Simulation summary

compound	symmetry	system	method	remark	result	experiment
rutile SnO2	P42/mnm	(100) surface, 9.7 Å film	RPBE+D3	-	E$_{vac}$ − E$_{CBM}$ 6.45 eV	SnO2 (P42/mnm): electron affinity = 4.8 eV
HfMoP2	Imm2	-	PET-MAD-S 1.6 (machine-learned potential)	-	V/N 16.0 Å³ per atom	-
indium phosphide	-	(110) slab, thickness ≈ 13 Å, As substituted for the outermost P	DFT-PBE	-	E$_{vac}$ − E$_{CBM}$ 4.06 eV	-
BiSbSeTe2	Pm	sheet, 2 layers	DFT (LDA)	doubtful	E$_{vac}$ − E$_{CBM}$ 5.27 eV	-
BN	P-6m2	sheet, 2 layers	DFT-r2SCAN	doubtful	ionization potential (IP) 6.11 eV	-
MgZnSi$_2$O$_6$	R3	-	DFT-PBE	-	compression modulus 181 GPa	-
α-germanium nitride	-	substitutional carbon impurity at the nitrogen site (site 3 of 4), 1 of 16 replaced	DFT-r2SCAN	-	lattice parameter a 8.222 Å; lattice constant c 5.968 Å; average distance from the impurity site to the 3 nearest atoms 1.895 Å; change in cell volume per atom 1.109 %	-
AgGaSeTe	Cc	(010) surface plane, 4.3 Å thin film	PET-OMAD-S (machine-learned potential)	-	surface energy per unit area 0.27 J/m2	-
WMoO2S2	P-6m2	under -1% of biaxial strain in the (0001) plane (on the ordered crystal's own axes)	DFT (LDA)	-	average DOS within approximately ±0.4 eV of the Fermi level 0.153 states/eV per atom	-
Pd3PtSe4S4	P-1	-	DFT-PBE	doubtful: it relaxed to a cell whose proportions differ from the given one's by over 8%	formation energy from the elements -0.26 eV atom⁻¹	-
orthorhombic strontium hafnate	Pnma	-	DFT (LDA)	doubtful: it includes the strain energy of another functional's geometry	formation energy from the elements -3.82 eV atom⁻¹	formation enthalpy = -426.26 kcal/mol (298 K)
gallium(II) sulfide	P-6m2	atomically thin sheet, 2L	DFT (LDA)	-	computed E$_g$ 1.96 eV	GaS (hexagonal layered, P63/mmc): optical gap = 3.02 eV (few layers, film, 2 layers, UV-visible absorption spectroscopy)
Si$_4$C$_2$SnGe	I-4	-	DFT-PBEsol	-	transverse elastic wave velocity in the polycrystal 4.316 km s⁻¹; θ$_D$^el 567.7 K	-
aluminum nitride	F-43m	(110) surface plane, 12.4 Å thin film	DFT-PBEsol	-	surface energy per unit area 2.43 J/m2	-
galena (lead sulfide)	-	(001) surface plane, 14.8 Å thin film	WC	doubtful: it includes the strain energy of another functional's geometry	surface energy per unit area 0.33 J/m2	-
Si$_2$CGe	P3m1	substitutional boron impurity at the carbon site, 1 of 9 replaced	DFT-PBEsol	-	average DOS within approximately ±0.4 eV of the Fermi level 0.197 states/eV per atom	-
Cu$_2$InGaO$_4$	P-3m1	(10-10) surface plane, 13.6 Å thin film	DFT-PBEsol	-	E$_{vac}$ − E$_{CBM}$ 4.67 eV	-
cuprite (cuprous oxide)	-	(111) surface plane, 7.2 Å thin film	PBE+D3(BJ)+U	doubtful: it includes the strain energy of another functional's geometry	surface energy per unit area 1.13 J/m2	-
SmAgCu$_4$	F-43m	substitutional palladium impurity at the silver site, 1 of 4 replaced	DFT-PBEsol	not the ground state; doubtful	average DOS within approximately ±0.4 eV of the Fermi level 1.454 states/eV per atom; spin polarisation near the Fermi level 68.16 %	-
Ag$_3$In$_2$BiO$_6$	C2/m	-	DFT-PBEsol	-	CBM effective mass 0.98 m0	-
WRh$_3$	P6$_3$/mmc	(0001) surface plane, 4.3 Å thin film	DFT-PBEsol	-	work function 5.22 eV	-
TiTaCAl	R3m	(11-20) surface plane, 7.7 Å thin film	DFT-PBE	-	work function 3.58 eV	-
In2S3	R-3m	sheet, 3 layers	DFT (LDA)	-	computed E$_g$ 0.49 eV	bulk In2S3 (β, I41/amd): band gap = 2.0 eV
WC-type niobium nitride	-	-	DFT-PBE	-	lattice parameter a 2.954 Å; lattice constant c 2.875 Å; theoretical density 8.169 g/cc; ⟨d$_{NN}$⟩ 2.231 Å; minimum nearest-neighbour distance 2.231 Å	a = 2.94, c = 2.79 Å (diffraction); NbN (δ, cubic, B1 (rock-salt), Fm-3m): density = 8.2 g/cm³ (directly measured density)
BaBrI	-	neutral Br vacancy in a sheet, 36-atom cell, from the pure elements	SevenNet-l3i5 (machine-learned potential)	-	energy of formation 2.35 eV	-
Hg3SeTe2	I-4m2	(100) surface, 4.5 Å film	DFT-PBEsol	-	surface energy per unit area 0.15 J/m2	-
MoWO6	P4mm	-	DFT-r2SCAN	-	computed E$_g$ 0.47 eV	-
In$_3$PAs$_2$	P3m1	(11-20) surface plane, 8.6 Å thin film	DFT (LDA)	doubtful: it includes the strain energy of another functional's geometry	surface energy per unit area 0.66 J/m2	-
CdHgSTe	R3m	(11-20) surface plane, 6.5 Å thin film	DFT-PBEsol	-	surface energy per unit area 0.23 J/m2	-
3R-WS2	R3m	sheet, 3 layers	r²SCAN+rVV10	-	cleavage energy 0.37 J/m2	-
ScCuOTe	Pmm2	neutral Cu interstitial, 32-atom cell, from the pure elements	DFT-PBE	-	energy of formation 0.53 eV	-
magnesium telluride	Fm-3m	(001) surface plane, 14.9 Å thin film	DFT-r2SCAN	-	E$_{vac}$ − E$_{CBM}$ 4.16 eV	-